formula  space group  system  method  remark  result  expt.
NiPdCu8In2  Immm  -  r²SCAN  -  density of states within about 0.4 eV of the Fermi level 0.379 states/eV per atom; highest zone-centre vibration of the computed cell 241.8 cm⁻¹  -
Ba2IrH5  I4mm  -  MACE-MPA-0 (machine-learned potential)  -  formation energy -0.62 eV per atom  -
Cu2PdZn3  P4/mmm  -  r²SCAN  -  density 9.174 g/cm³; mean distance to the nearest neighbour 2.549 Å; lattice constant a 2.973 Å; lattice constant c 8.797 Å; mean distance from the Cu site to its 8 nearest neighbours 2.534 Å  -
Zr2N2Se  P6_3/mmc  pressure: 12 GPa  HISS  without LO-TO splitting  highest zone-center phonon frequency 721 cm⁻¹  -
LaAgOSe  P4/nmm  -  PBEsol+D3  -  calculated smallest direct gap 1.370 eV  -
W2B (tungsten hemiboride)  I4/mcm  (110)-plane biaxial strain: -1.5%  OFR2  -  volume 12.0 Å³ per atom  unstrained W2B (I4/mcm): volume = 12.26 Å³/atom (diffraction)
C2H6Zn  P2_1/c  -  SOGGA  -  calculated smallest direct gap 4.467 eV  -
CsScGeBr6  P312  -  r2SCAN+D3(BJ)  -  volume 38.3 Å³ per atom  -
wulfenite (PbMoO4)  I41/a  at 12 GPa  r²SCAN  without LO-TO splitting  highest zone-center phonon frequency 901 cm⁻¹  PbMoO4 (I41/a) at ambient pressure: highest zone-centre phonon = 866 cm⁻¹ (powder, Raman)
Mo3Cu  Immm  -  GGA-PBEsol  -  density of states within about 0.2 eV of the Fermi level 0.782 states/eV per atom; mean Fermi velocity 4.049 10⁵ m/s; shear modulus (Hill average) 70.46 GPa; Young's modulus (Hill average) 192.6 GPa; Drude plasma energy (mean over directions) 5.493 eV; resistivity times mean free path, ρλ (mean over directions) 8.120 10⁻¹⁶ Ω m²  -
Mg3ZnO4  Pmm2  +3% biaxial strain in the (001) plane  PET-OMat-S (machine-learned potential)  -  volume 11.8 Å³ per atom  -
RbCdPO4  I-4  -  r2SCAN0  -  calculated band gap 6.00 eV  -
NiSn2  Fm-3m  -  HSE  -  density of states within about 0.2 eV of the Fermi level 0.312 states/eV per atom; mean Fermi velocity 10.66 10⁵ m/s  -
C2ZnN2S2  P21/c  -  r2SCAN+D3(BJ)  -  lowest optical phonon at the zone centre (negative if imaginary) 22.81 cm⁻¹  -
Sc2YAl2N5  R3m  -  SevenNet-0+D3(BJ) (machine-learned potential)  -  shear modulus (Hill average) 93.64 GPa; Young's modulus (Hill average) 248.7 GPa; elastic constant C11 349.8 GPa; elastic constant C12 203.1 GPa; elastic constant C13 152.9 GPa; elastic constant C33 457.1 GPa  -
LaInO3 (lanthanum indium oxide)  P6_3/mmc  -  M06  -  calculated smallest direct gap 4.273 eV  -